crystal & space group & case & method & remark & result & measured \\
\hline
SrScSb & I4/mmm & neutral Sb vacancy, 30-atom cell & r²SCAN & - & DOS near E$_F$ (about ±0.4 eV) 1.083 states/eV per atom & - \\
TaV$_3$Ga$_2$C$_2$ & P3m1, #156 & - & LDA & doubtful: it includes the strain energy of another functional's geometry & formation enthalpy -0.6 eV/atom & - \\
Al$_5$P$_2$As$_2$Sb & Cm, #8 & - & SCAN & doubtful & CBM effective mass 0.32 m_e & - \\
Au$_5$CuBi & P4/mmm, #123 & - & r²SCAN & - & lattice constant a 3.968 Å; lattice constant c 8.699 Å & - \\
MgLa2Zn3Al4 & P-4m2 & neutral Mg-on-La antisite, 30-atom cell & GGA-PBEsol & - & DOS near E$_F$ (about ±0.4 eV) 0.368 states/eV per atom & - \\
MoPt2Ag & P4/mmm & - & GGA-PBEsol & - & lowest zone-center optical phonon frequency (negative if imaginary) 92.56 cm-1 & - \\
LaTi$_2$Zn$_9$ & R$\bar{3}$m, #166 & - & PBEsol+DMFT & - & largest persistent d-electron local moment in the paramagnet 0.817 Bohr magnetons; largest equal-time local magnetic moment of any d shell 1.896 Bohr magnetons & - \\
FrPbSb(010) slab & C2/m, #12 & 9.2 Å thick & r²SCAN & - & valence band maximum below the vacuum level 3.0 eV & - \\
CoAgCu$_5$ & R3m, #160 & - & LDA & - & DOS near E$_F$ (about ±0.2 eV) 0.527 states/eV per atom; spin polarization P close to the Fermi level -39.51 %; largest local magnetic moment (spin contribution) 1.516 Bohr magnetons & - \\
Sn$_5$Ge$_3$Si$_4$ & P1, #1 & neutral point defect $\mathrm{Va_{Si}}$ (next to 1 Si and 3 Sn), 24 atoms per supercell, pure elements as reference & HSE & doubtful: it includes the strain energy of another functional's geometry & E$_{form}$ 2.1 eV & - \\
Sc$_5$Ag$_4$Al(110) slab & P4/mmm, #123 & 9.6 Å thick & r²SCAN & - & DOS near E$_F$ (about ±0.2 eV) 0.887 states/eV per atom & - \\
AuCu$_2$In$_4$ & - & (100) surface slab, about 11 Å thick, orientation given in the ordered crystal's axes, with cadmium in place of the outermost indium & GGA-PBEsol & - & calculated band gap 0.0 eV & - \\
Y$_3$AuAl$_3$Ge$_2$ & P31m, #157 & point defect $\mathrm{Sr_{Y}}$, 1 in every 9 substituted & HSE & - & DOS near E$_F$ (about ±0.4 eV) 0.352 states/eV per atom & - \\
B2 OsAl(110) slab & - & 10.6 Å thick & LDA & - & vacuum work function 5.2 eV & - \\
Sr$_2$Ag$_2$Zn & C2/m, #12 & - & MACE-MPA-0 (machine-learned potential) & - & bulk modulus B$_0$ 29 GPa & - \\
Sc$_2$VAsO$_8$ & I$\bar{4}$m2, #119 & - & r²SCAN & - & CBM effective mass 1.84 m_e & - \\
MnCo & Pmma & (100) surface, 9.7 Å film & HSE & - & vacuum work function 5.2 eV & - \\
Hf$_2$Ta$_2$AlC$_3$ & P6$_3$/mmc, #194 & point defect $\mathrm{Ga_{Al}}$, 12.5% Ga doping & r²SCAN & - & DOS near E$_F$ (about ±0.4 eV) 0.241 states/eV per atom & - \\
CaV$_2$O$_5$ & P2$_1$/m, #11 & point defect $\mathrm{Co_{Ca}}$, 1 in every 4 substituted & HSE & - & lattice constant a 4.975 Å; unit cell dimension b 3.548 Å; lattice constant c 11.33 Å; relative change in mean atomic volume -0.948 % & - \\
InSb$_5$Te$_9$ & P3m1, #156 & neutral point defect $\mathrm{Va_{Sb}}$ (site 4 of 5), 45 atoms per supercell, pure elements as reference & SevenNet-l3i5 (machine-learned potential) & doubtful: it includes the strain energy of another functional's geometry & E$_{form}$ 1.1 eV & - \\
NbCu2 & P63/mmc & (10-10) surface, 12.5 Å film & BEEF-vdW & - & DOS near E$_F$ (about ±0.2 eV) 1.100 states/eV per atom & - \\
Ag2HgGeS3Se & Cm & (010) surface, 7.9 Å film & rMS-RPBEl & - & calculated lowest direct band-gap energy E$_{dir}$ 1.824 eV & - \\
Zr5Rh2Pt & Fmmm & Au substituting for Rh, 1 in 8 & HSE & - & DOS near E$_F$ (about ±0.4 eV) 0.792 states/eV per atom & - \\
half-Heusler HfRhAs & F-43m & (110) surface, 8.5 Å film & GGA-PBEsol & - & vacuum work function 4.0 eV & - \\
CsTiSeS$_2$(110) slab & P$\bar{1}$, #2 & 13.7 Å thick & r²SCAN & - & E$_{vac}$ − E$_{CBM}$ 3.6 eV & - \\
SrLa$_2$P & Cm, #8 & neutral point defect $\mathrm{Va_{P}}$, calculated in a cell of 36 atoms & GGA-PBEsol & - & DOS near E$_F$ (about ±0.4 eV) 1.382 states/eV per atom & - \\
BaS$_2$ & C2/c, #15 & - & PET-OMAD-S (machine-learned potential) & - & mean atomic volume 28 Å³/atom & volume = 29.04 Å³/atom (diffraction) \\
TiGeO$_4$ & Pmmm, #47 & point defect $\mathrm{N_{O}}$ (next to 1 Ge and 2 Ti), 1 in every 24 substituted & HSE & - & lattice constant a 2.906 Å; unit cell dimension b 6.366 Å; lattice constant c 6.394 Å; doped-site bond distance d$_{avg}$, averaged over the 3 nearest neighbours 1.977 Å; relative change in mean atomic volume 0.434 % & - \\
Hf$_2$Ge & I4/mcm, #140 & point defect $\mathrm{Cu_{Ge}}$, 1 in every 8 substituted & GGA-PBEsol & - & DOS near E$_F$ (about ±0.4 eV) 0.641 states/eV per atom & - \\
Ca$_2$CdO$_3$(001) slab & Immm, #71 & 15.0 Å thick & LDA & doubtful: it includes the strain energy of another functional's geometry & surface energy per unit area 1.8 J/m2 & - \\
CrMnNi4 & Amm2 & - & MEAM (force field) & - & Hill shear modulus 69.11 GPa; Young's modulus (Voigt–Reuss–Hill average) 183.6 GPa; ω$_{max}$(Γ) of the simulation cell 279.1 cm-1; Poisson's ratio from the Hill-averaged bulk and shear moduli 0.328; aggregate compressional wave velocity V$_P$ 5.696 km/s; transverse elastic wave velocity in the polycrystal 2.881 km/s & - \\
Nb$_2$Pt$_9$Al & P4/mmm, #123 & point defect $\mathrm{Zn_{Pt}}$ (site 3 of 4), 1 in every 18 substituted & PET-OMat-S (machine-learned potential) & - & substitution energy 0.8 eV & - \\